According to DFT-PBEsol, Sn2GeSi5 (space group Cmm2) has a cell volume per atom of 23.6 A^3/atom.
At the DFT-PBEsol level, Li2 Pb1 S3 (space group #44) shows a cell volume per atom of 22.5 A^3/atom.
According to DFT-PBEsol, B2 W2 Zr1 (space group #139) has a cell volume per atom of 12.9 A^3/atom.
According to optB88-vdW, H1 Rb1 S1 (space group #11) has a cell volume per atom of 25.6 A^3/atom.
According to DFT-PBEsol, Ag3 Te4 V1 (space group #215) (+2% (110) biaxial strain) has a cell volume per atom of 31.5 A^3/atom.
At the PET-OMat-S+D3(BJ) (machine-learned potential) level, Cd3 Hg1 Mg1 S5 (space group #160) shows a cell volume per atom of 24.7 A^3/atom.
According to DFT-PBEsol, IrSbAs (space group P21/c) has a cell volume per atom of 19.6 A^3/atom.
At the DFT (LDA) level, C1 Si5 (space group #156) (-0.8% (0001) biaxial strain) shows a cell volume per atom of 16.1 A^3/atom.
According to DFT-PBEsol, Cd1 Mg4 S4 Se1 (space group #119) (-1.5% (110) biaxial strain) has a cell volume per atom of 23.4 A^3/atom.
At the r2SCAN-L level, Sb3 Si1 Ti2 (space group #115) shows a cell volume per atom of 20.0 A^3/atom.
According to DFT (r2SCAN), Pd3 Pt1 Te4 (space group #12) has a cell volume per atom of 21.8 A^3/atom.
At the DFT-PBEsol level, Br1 Cl1 F2 Pb2 (space group #99) shows a cell volume per atom of 20.8 A^3/atom.
According to DFT-PBEsol, Na3 S4 Ta1 (space group #121) has a cell volume per atom of 27.9 A^3/atom.
At the DFT (r2SCAN) level, Au2 Cu1 Pd6 Zn3 (space group #65) shows a cell volume per atom of 14.6 A^3/atom.
At the HISS level, Ga3 In2 P3 Te3 (space group #25) shows a cell volume per atom of 26.4 A^3/atom.
At the r2SCAN+SOC level, Cu1 Pt1 Y2 (space group #38) shows a cell volume per atom of 21.8 A^3/atom.
According to AM05, Cr1 Ga1 Ru2 (space group #225) has a cell volume per atom of 12.9 A^3/atom.
According to DFT (r2SCAN), Ag3 Pd1 Zr4 (space group #123) has a cell volume per atom of 19.3 A^3/atom.
At the PET-MAD-S 1.6 (machine-learned potential) level, Al1 Si1 Sr1 (space group #109) shows a cell volume per atom of 24.2 A^3/atom.
According to vdW-DF2, Ir2 Nb1 Zr2 (space group #71) has a cell volume per atom of 20.6 A^3/atom.
According to DFT-PBEsol, Cu3 Ga2 In1 Te6 (space group #8) has a cell volume per atom of 27.7 A^3/atom.
At the DFT-PBEsol level, Br1 Cs2 F4 O1 Ta1 (space group #107) shows a cell volume per atom of 25.7 A^3/atom.
At the revTPSS level, Ag1 Sb1 Sn1 (space group #216) shows a cell volume per atom of 25.5 A^3/atom.
At the PET-OMat-S (machine-learned potential) level, Cu1 Ge2 La2 Pt1 (space group #187) shows a cell volume per atom of 22.7 A^3/atom.
At the MACE-MPA-0 (machine-learned potential) level, Ac1 La1 S4 Tl2 (space group #10) shows a cell volume per atom of 30.9 A^3/atom.
According to hybrid DFT (HSE06), WMo3C4 (space group Pmm2) has a cell volume per atom of 10.2 A^3/atom.
At the PET-MAD-S 1.6+D3(BJ) (machine-learned potential) level, Ba1 O4 Ra3 (space group #65) shows a cell volume per atom of 22.5 A^3/atom.
At the DFT (r2SCAN) level, Ga5AlSb6 (space group P31m) shows a cell volume per atom of 28.9 A^3/atom.
At the PET-MAD-S 1.6 (machine-learned potential) level, Ba1 F6 Zr1 (space group #225) shows a cell volume per atom of 24.7 A^3/atom. As measured, Ba1 F6 Zr1 (Cmme) has a volume of 15.02 Å³/atom (293 K, diffraction).
According to DFT (LDA), Ca1 S6 Sr1 (space group #81) has a cell volume per atom of 19.6 A^3/atom.
According to DFT (LDA), rock-salt NbC (space group Fm-3m) (+1.5% uniaxial strain along [111]) has a cell volume per atom of 11.1 A^3/atom. In experiments on unstrained NbC (Fm-3m), the volume is 11.16 Å³/atom (diffraction).
At the DFT (r2SCAN) level, Ba2PdPtTe2 (space group Pc) shows a cell volume per atom of 29.4 A^3/atom.